Calculated properties

Within HSE06, the point defect B_Ga in wurtzite GaP (1 of 18 replaced) is found to have a calculated largest gap near EF of 2.019 eV and a calculated HOMO-LUMO gap of 2.019 eV. When GaP (P63mc) is measured, the band gap is 2.19 eV (nanostructure, film, 10 K, photoluminescence excitation).
Within r²SCAN+D3(BJ)-ATM, the point defect Ag_Mg in CaMgTi2O6 (space group R3) (1 of 4 replaced) is found to have a calculated largest gap near EF of 2.753 eV and a calculated HOMO-LUMO gap of 0.000 eV.
The neutral point defect V_P (site 2 of 2) in Al5P3As2 (space group C2) (30 atoms/cell) was studied in evGW0@r²SCAN, where its calculated largest gap near EF equals 0.890 eV and its calculated HOMO-LUMO gap equals 0.830 eV.
Within HSE06, Ca3ZnO4 (space group Pmn21) is found to have a calculated largest gap near EF of 3.976 eV and a calculated HOMO-LUMO gap of 3.976 eV.
Within optB88-vdW, SrI4 (space group P-1) is found to have a calculated largest gap near EF of 1.588 eV and a calculated HOMO-LUMO gap of 1.588 eV.
The point defect Se_Ti in anatase TiO2 (space group I41/amd) (1 of 10 replaced) was studied in DD-PBE0, where its calculated largest gap near EF equals 3.091 eV and its calculated HOMO-LUMO gap equals 3.091 eV. Experimentally, undoped TiO2 (anatase, I41/amd) has a band gap of 3.2 eV.
Within HSE06+D3, SbS2 (space group C2/m) is found to have a calculated largest gap near EF of 1.808 eV and a calculated HOMO-LUMO gap of 1.808 eV.
In3AlSb4 (space group R3m) was studied in HSE06, where its calculated largest gap near EF equals 0.663 eV and its calculated HOMO-LUMO gap equals 0.663 eV.
A neutral Al-on-In antisite in In2Al5Sb7 (space group Imm2) (28-atom cell) was studied in PBEsol, where its calculated largest gap near EF equals 0.906 eV and its calculated HOMO-LUMO gap equals 0.906 eV.
Within HSE06, In6PAs5 (space group R3) is found to have a calculated largest gap near EF of 0.648 eV and a calculated HOMO-LUMO gap of 0.648 eV.
A Rb-on-K substitution (site 1 of 2) in K2BaSnI6 (space group R3) (sublattice concentration 1/6) was studied in SCAN0, where its calculated largest gap near EF equals 4.472 eV and its calculated HOMO-LUMO gap equals 4.472 eV.
Within HSE06, a Re-on-Sn substitution in cubic tin monotelluride (on 1 of 16 sublattice sites) (remark: doubtful) is found to have a calculated largest gap near EF of 0.553 eV, a calculated HOMO-LUMO gap of 0.553 eV and a total magnetic moment per cell of 1 Bohr magnetons. In experiments on undoped SnTe (Fm-3m), the band gap is 0.2 eV.
The neutral point defect V_H in Fr2PtH4 (space group I4/mmm) (28 atoms/cell) was studied in PBEsol, where its calculated largest gap near EF equals 1.605 eV and its calculated HOMO-LUMO gap equals 0.343 eV.
Pb2CdSe2Te (space group Immm) was studied in HSE06, where its calculated largest gap near EF equals 0.224 eV and its calculated HOMO-LUMO gap equals 0.224 eV.
Within r²SCANh, a neutral O vacancy (site 2 of 4) in MgCu2P2O8 (space group C2) (52-atom cell) is found to have a calculated largest gap near EF of 2.189 eV, a calculated HOMO-LUMO gap of 1.678 eV, a total magnetic moment per cell of 8 Bohr magnetons and a largest atomic spin magnetic moment of 0.787 Bohr magnetons.
SrCaGa4O8 (space group Imm2) was studied in PBEsol, where its calculated largest gap near EF equals 2.951 eV and its calculated HOMO-LUMO gap equals 2.951 eV.
Within DD-PBE0, the point defect N_O (site 2 of 4) in MgZrTa2O8 (space group P2) (1 of 16 replaced) is found to have a calculated largest gap near EF of 2.904 eV, a calculated HOMO-LUMO gap of 2.904 eV, a total magnetic moment per cell of 1 Bohr magnetons and a largest atomic spin magnetic moment of 0.548 Bohr magnetons.
Within r2SCAN, As substituting for Ge in Sr2AlGeP (space group P21/m) (1 in 8) is found to have a calculated largest gap near EF of 0.480 eV and a calculated HOMO-LUMO gap of 0.000 eV.
Ag2Hg7P8Br6 (space group C2/m) was studied in r2SCAN, where its calculated largest gap near EF equals 1.007 eV and its calculated HOMO-LUMO gap equals 1.007 eV.
Within N12, the point defect Nb_Mo (site 2 of 3) in WMo3S7Te (space group Pm) (1 of 12 replaced) is found to have a calculated largest gap near EF of 0.255 eV and a calculated HOMO-LUMO gap of 0.000 eV.
YSeO3F (space group P21/m) was studied in HSE06, where its calculated largest gap near EF equals 5.507 eV and its calculated HOMO-LUMO gap equals 5.507 eV.
Within HSE06, P substituting for As in LaAsO4 (space group I41/a) (1 in 10) is found to have a calculated largest gap near EF of 6.286 eV and a calculated HOMO-LUMO gap of 6.286 eV.
Within HSE06, the point defect Si_Ga (site 2 of 7) in InGa7As8 (space group Pm) (1 of 14 replaced) is found to have a calculated largest gap near EF of 0.661 eV and a calculated HOMO-LUMO gap of 0.000 eV.
Within SCAN0, the neutral point defect Ga_P (next to 4 Al) in Ga2Al3P3Sb2 (space group Imm2) (30 atoms/cell) (remark: doubtful: the moment doesn't fit the electron count, so bands are partly filled on this k-mesh) is found to have a calculated largest gap near EF of 0.446 eV, a calculated HOMO-LUMO gap of 0.000 eV, a total magnetic moment per cell of 1 Bohr magnetons and a largest atomic spin magnetic moment of 0.153 Bohr magnetons.